wolframite-type magnesium tungsten oxide by r2SCAN meta-GGA => cell volume per atom 10.9 Å^3/atom; vs lab value: volume = 10.98 Å³/atom (diffraction)
ordered Mg0.5Zn0.5Ga2O4 in No. 216 by SevenNet-0 (machine-learned potential) => cell volume per atom 10.8 Å^3/atom
ordered Mg0.5Cd0.25Zn0.25O in No. 139 by DFT (PBE) => cell volume per atom 11.0 Å^3/atom
CaCo4O8 in No. 166 by DFT (PBEsol) => cell volume per atom 11.2 Å^3/atom
ordered NaReAs0.5P0.5 in No. 99 by DFT (PBE) => cell volume per atom 18.9 Å^3/atom
Fe6Co5Ni in No. 47 by MACE-MPA-0 (machine-learned potential) => cell volume per atom 11.7 Å^3/atom
TaSbS5 in No. 107 by r2SCAN meta-GGA => cell volume per atom 34.3 Å^3/atom
RuCo4Si10 in No. 12, +0.75% uniaxial strain along [010] by DFT (PBE) => cell volume per atom 13.2 Å^3/atom
Cs2Al2V2O9 in No. 2 by PBE+U => cell volume per atom 19.4 Å^3/atom
AlCu in No. 166 by r2SCAN meta-GGA => cell volume per atom 13.3 Å^3/atom; vs lab value: AlCu (C2/m): volume = 14.03 Å³/atom (diffraction)
ScFe5 in P6/mmm by r2SCAN meta-GGA (remark: doubtful) => cell volume per atom 13.9 Å^3/atom
TaSe2 in P63/mmc, at 1 GPa by PBE+D3(BJ) => cell volume per atom 21.0 Å^3/atom; vs lab value: TaSe2 (P63/mmc) at ambient pressure: volume = 21.58 Å³/atom (diffraction)